When TiZnAl5As7 [P1] is calculated with r2SCAN+rVV10, the computed band gap is 1.2 eV. We ran DFT-HSE06 on KB21H18 [P63/m] and found that its computed band gap is 5.4 eV. We ran DFT-HSE06 on ordered Ga0.5Al1.5O3 [Cm] and found that its computed band gap is 4.8 eV. As measured, Ga0.5Al1.5O3 (alloy, R-3c) has a band gap of 7.88 eV (film, XPS energy-loss onset). When AcIrSe3 [Pnma] is calculated with DFT-HSE06, the computed band gap is 1.2 eV. When Al2SbP [I-42d] is calculated with r2SCAN+rVV10, the computed band gap is 1.5 eV. We ran DD-RSH-CAM with spin-orbit coupling on Zn2Ti3O8 [P63mc] and found that its computed band gap is 5.3 eV. When NdSc7Hf8N16 [R-3m] is calculated with DFT-r2SCAN (remark: 4f levels left out), the computed band gap is 0.0 eV. When Li2SiTeSe2 [Cmc21] is calculated with an optimally tuned hybrid with spin-orbit coupling, the computed band gap is 3.4 eV. When SnGeClF3 [P213] is calculated with DD-r2SCANH with spin-orbit coupling, the computed band gap is 5.8 eV. We ran DFT-HSE06 on Mn3In2Cl8 [P63/mmc] and found that its computed band gap is 3.6 eV. When LaTaO4 [P2/c] is calculated with evGW0, the computed band gap is 6.6 eV. We ran DFT-HSE06 on Sr8PbZn15O24 [Pmm2] and found that its computed band gap is 2.2 eV.